| formula | symmetry | case | method | remark | volume per atom [Å³/atom] | observed |
|---|---|---|---|---|---|---|
| CuAu-I AlInAs2 | - | ε_biax = -1.2% in the (001) plane | PBE | - | 26.2 | - |
| Fe4C | Pm-3m, #221 | - | LDA | - | 9.7 | - |
| IrFe2Pt | P4/mmm | - | PBEsol | - | 13.1 | - |
| InGa3O6 | Cm, #8 | ε_biax = -2.4% in the (100) plane | GFN1-xTB (tight binding) | - | 12.2 | - |
| Sn2SSe3 | P-3m1 | - | MACE-MPA-0+D3(BJ) (machine-learned potential) | - | 25.0 | - |
| PdNi | P-3m1, #164 | - | PET-OMat-S (machine-learned potential) | - | 13.3 | - |
| Dy4Rh6CoSi6 | Im-3m, #229 | - | PBE | - | 16.7 | - |
| Pt2Pd4GeSi2 | Amm2, #38 | - | SevenNet-l3i5 (machine-learned potential) | - | 15.0 | - |
| Ga3AlP3As | R3m | -4.5% biaxial strain in the (11-20) plane | PBEsol | - | 19.6 | - |
| LaCuOTe | P4/nmm, #129 | - | r2SCAN | - | 20.4 | - |
| Si | C2/m, #12 | - | PET-OMAD-S (machine-learned potential) | - | 20.8 | Si (Fd-3m): volume = 20.02 Å³/atom (diffraction) |
| Zn3GeO4 | R3m, #160 | ε_biax = +1.5% in the (0001) plane | vdW-DF2 | - | 13.9 | - |
| TiS2 | P-3m1, #164 | ε_biax = +2.4% in the (0001) plane | GFN1-xTB (tight binding) | doubtful: it relaxed to a cell whose proportions differ from the given one's by over 8% | 17.9 | unstrained TiS2 (P-3m1): volume = 19.14 Å³/atom (diffraction) |
| GaAlPBi | Ima2, #46 | - | PET-OMat-S (machine-learned potential) | - | 26.7 | - |
| Au | Im-3m, #229 | - | PBE+D3(BJ) | - | 17.5 | Au (Fm-3m): volume = 16.88 Å³/atom (293 K, diffraction) |
| Sc7AlN8 | C2/m | +1.5% uniaxial strain along [010] | MACE-MPA-0 (machine-learned potential) | - | 11.3 | - |